* Zr2Se3Te (Cc): HSE06+D3 average volume per atom 28.3 Å^3/atom
* GaAlNP (Pmc21): HSE06 hybrid DFT average volume per atom 15.1 Å^3/atom
* GaAl4Pt (#123): MACE-MPA-0 (machine-learned potential) average volume per atom 17.9 Å^3/atom
* NiCoFe2Ge8 (#71): DFT (PBEsol) average volume per atom 16.4 Å^3/atom
* Co2RuLa (#160): r2SCAN meta-GGA average volume per atom 19.3 Å^3/atom
* InPd2Ag4Sb (#71): DFT (PBEsol) average volume per atom 17.5 Å^3/atom
* TeSe2 (#166): rVV10 average volume per atom 28.5 Å^3/atom
* Nb3MoRu (Cmcm): DFT (PBEsol) average volume per atom 16.2 Å^3/atom
* V2Se3SN6Cl4 (#1): HSE06+D3 average volume per atom 20.1 Å^3/atom
* La8Sb5S3 (#166): MS1 average volume per atom 31.2 Å^3/atom
* hexagonal cesium vanadium trichloride: HSE06 hybrid DFT (remark: not the ground state) average volume per atom 29.4 Å^3/atom [experimental value: volume = 27.28 Å³/atom (diffraction)]
* InCuPt2 (#123): WC average volume per atom 15.3 Å^3/atom
* PdZrGe (#62): DFT (PBEsol) average volume per atom 16.7 Å^3/atom
* aluminum oxide (#14): rigid-ion Morse (force field) average volume per atom 9.1 Å^3/atom [experimental value: Al2O3 (R-3c): volume = 8.50 Å³/atom (diffraction)]
* Ga2PtSrSi (#42): r2SCAN meta-GGA average volume per atom 19.8 Å^3/atom
* rock-salt tin(II) telluride: LAK average volume per atom 34.9 Å^3/atom [experimental value: volume = 31.11 Å³/atom (diffraction)]